Computed values

Crystal; Space group; Method; Remark; Result; experiment
TaGe; I-4m2; DFT (PBEsol); -; volume 17 Å³ per atom; -
vanadium(IV) oxide; #87; r2SCAN meta-GGA; -; volume 12 Å³ per atom; VO2 (P21/c): volume 9.79 Å³/atom (diffraction)
normal spinel manganese gallium oxide; -; vdW-DF-cx; doubtful; hole mass (harmonic mean over directions) 3.667 m_e; -
Cd1 F6 Pt1; #148; DFT (PBE); -; "lowest optical phonon at the zone centre (negative if imaginary) 102.6 cm⁻¹; mean electronic relative permittivity 2.984; long-wavelength refractive index (mean over directions) 1.727; birefringence (extraordinary less ordinary index) 0.048"; -